SnSi3 in P-3m1, -0.5% biaxial strain in the (10-10) plane | PET-OMat-S (machine-learned potential) | lowest optical phonon frequency at Γ (imaginary shown as negative) 47.43 1/cm
monoclinic Ga2Al2PAs3 in Pm | GFN1-xTB (tight binding) | lowest optical phonon frequency at Γ (imaginary shown as negative) 59.40 1/cm
β-SiC, +2.25% biaxial strain in the (110) plane | PBE | lowest optical phonon frequency at Γ (imaginary shown as negative) 724.8 1/cm | one-third of the trace of the high-frequency dielectric tensor 7.089 | long-wavelength index of refraction (isotropic average) 2.662 [lab value: unstrained SiC (3C, F-43m): electronic permittivity 6.52 (index squared extrapolated to zero photon energy, refractive index extrapolation); unstrained SiC (F-43m): refractive index 2.55 (300 K)]
monoclinic InSe in C2/m, +2.4% biaxial strain in the (001) plane | r²SCAN+rVV10 | lowest optical phonon frequency at Γ (imaginary shown as negative) 56.37 1/cm
cubic FeCs3F6 in Fm-3m | SevenNet-0 (machine-learned potential) | lowest optical phonon frequency at Γ (imaginary shown as negative) -60.81 1/cm
B2NP in P-6m2 | rVV10 | lowest optical phonon frequency at Γ (imaginary shown as negative) -193.0 1/cm
trigonal Pt2PdCo3 in P3m1 | MACE-MPA-0 (machine-learned potential) | lowest optical phonon frequency at Γ (imaginary shown as negative) 42.41 1/cm
tetragonal Ge3S2Te in I4/mmm | LDA | lowest optical phonon frequency at Γ (imaginary shown as negative) -119.0 1/cm